According to MACE-MPA-0 (machine-learned potential), ordered Sn$_{0.5}$Ge$_{0.5}$S$_{2}$ (Cmmm) has a volume per atom of 22.2 A^3/atom.
At the PBE+D3(BJ) level, MoS$_{7}$SeW$_{3}$ (P3m1) (-1% [1-100] uniaxial strain) shows a volume per atom of 17.5 A^3/atom.
According to r²SCAN, Cd2HgS2Se (P3m1) (+1.6% biaxial strain in the (0001) plane) has a volume per atom of 27.3 A^3/atom.
At the PBE level, C2Ge5Si5 (P3m1) shows a volume per atom of 18.4 A^3/atom.
At the PBEsol level, HfIn$_{3}$N$_{4}$ (Pm-3m) shows a volume per atom of 12.6 A^3/atom.
According to Stillinger-Weber (force field), 15R-zinc sulphide (-1.2% [11-20] uniaxial strain) has a volume per atom of 19.7 A^3/atom. Measurements on unstrained ZnS (15-layer polytype, R3m) find a volume of 19.85 Å³/atom (diffraction).
According to PBE+D3(BJ), B1 magnesium oxide has a volume per atom of 9.3 A^3/atom. As measured, it has a volume of 9.33 Å³/atom (298 K, diffraction).
At the LDA level, AlBNP (P3m1) shows a volume per atom of 12.9 A^3/atom.